Calculated properties

- Ga3AsSb2 in P3m1: PBE+D3 theoretical VBM–CBM gap 0.00 eV
- GaInSe2, free-standing 2D crystal, two monolayers stacked with a 180° twist, selenium above selenium: HSEsol (remark: doubtful) electron affinity (EA) 4.38 eV
- 2H-CuO2Sc: GGA-PBEsol electron effective mass 0.99 m0
- PdPtTe4 in No. 10: AM05 theoretical VBM–CBM gap 0.00 eV
- PbS2Ta in No. 194: GGA-PBEsol E_form -0.96 eV/atom
- SrCo2As2 in I4/mmm: GGA-PBE unit-cell parameter a 3.979 Å, cell parameter along the c axis 11.61 Å, theoretical density 6.418 g/cm3, average nearest-neighbor distance ⟨dNN⟩ 2.520 Å, mean nearest-neighbour (NN) distance of arsenic for a coordination number of 4 2.330 Å; vs measured: a = 3.935, c = 11.83 Å
- GaSnTi4 in No. 187, (1+1) SL: GGA-PBEsol theoretical density 6.301 g/cm3, average nearest-neighbor distance ⟨dNN⟩ 2.669 Å, unit-cell parameter a 4.594 Å, cell parameter along the c axis 5.478 Å, mean nearest-neighbour (NN) distance of tin for a coordination number of 11 2.854 Å, mean nearest-neighbour (NN) distance of gallium for a coordination number of 11 2.845 Å
- BiNi2Sn in No. 187, (1+1) SL: optB88-vdW electronic density of states near the Fermi level (within about 0.4 eV) 0.541 states/eV per atom, maximum phonon frequency at Γ (simulation cell) 246.4 cm-1
- STeW, free-standing 2D crystal: GGA-PBE (remark: doubtful) electron affinity (EA) 2.99 eV
- GaSe, sheet, two layers, parallel, Se over Se: GLLB-SC theoretical VBM–CBM gap 2.73 eV
- S2V, free-standing 2D crystal: rSCAN electron affinity (EA) 5.85 eV
- AgPd in No. 59, (2+2) SL: GGA-PBE mean nearest-neighbour (NN) distance of palladium for a coordination number of 12 2.847 Å
- NbO4Y in No. 13: GGA-PBEsol theoretical density 5.662 g/cm3, average nearest-neighbor distance ⟨dNN⟩ 1.967 Å, unit-cell parameter a 5.090 Å, lattice parameter b 5.394 Å, cell parameter along the c axis 5.281 Å, conventional-cell β 96.11 deg; vs measured: NbO4Y (β-fergusonite, C2/c): density 5.57 g/cm³ (calculated from cell)
- MnS2, sheet, two layers, parallel, S over S: PBE+D3(BJ) unit-cell parameter a 3.284 Å, average nearest-neighbor distance ⟨dNN⟩ 2.320 Å, thickness excluding van der Waals radii 8.813 Å, distance between the centres of the two layers 6.134 Å
- Bi2Ca in No. 63: GGA-PBEsol volume per atom 29.9 Å³ per atom; vs measured: volume 30.82 Å³/atom (diffraction)
- Ba2BrCuO2 in No. 166: PBE+D3(BJ) (remark: doubtful) direction-averaged hole mass mh (harmonic mean) 4.375 m0